1. Au3TaSe4 (P-43m), V substituting for Ta, 1 in 4: DFT-HSE06 theoretical widest gap near the Fermi level 1.281 eV, theoretical gap between filled and empty levels 1.281 eV
2. zinc-blende beryllium selenide (F-43m), phosphorus atom occupying a beryllium lattice site, 1 in 27: DFT-HSE06 (remark: doubtful: the run may have ended in a false, metastable or unconverged electronic or spin state) theoretical widest gap near the Fermi level 1.338 eV, theoretical gap between filled and empty levels 0.000 eV, net spin moment of the cell 0.250 μB, largest spin moment on one atom 0.095 μB [experimental value: undoped BeSe (adamantine, F-43m): band gap 4.3 eV (300 K)]
3. tetragonal KNaMg2P2 (P4mm), neutral potassium on the sodium site, 24-atom cell: HISS theoretical widest gap near the Fermi level 2.613 eV, theoretical gap between filled and empty levels 2.613 eV
4. ferroelectric lithium tantalate (R3c): DFT-PBEsol theoretical widest gap near the Fermi level 3.790 eV, theoretical gap between filled and empty levels 3.790 eV [experimental value: band gap 4.71 eV (UV absorption edge)]
5. orthorhombic ZnBiInS4 (Imma), neutral indium vacancy, 28-atom cell: DFT-HSE06 theoretical widest gap near the Fermi level 1.437 eV, theoretical gap between filled and empty levels 0.000 eV
6. rhombohedral La2GeI2 (R-3m): DFT-HSE06 theoretical widest gap near the Fermi level 0.710 eV, theoretical gap between filled and empty levels 0.710 eV
7. AlSe (P63mc), As substituting for Se (site 4 of 4), 1 in 24: r²SCAN+D3(BJ) theoretical widest gap near the Fermi level 0.886 eV, theoretical gap between filled and empty levels 0.000 eV
8. rhombohedral Ba2ScBiO6 (R-3): HISS theoretical widest gap near the Fermi level 4.296 eV, theoretical gap between filled and empty levels 4.296 eV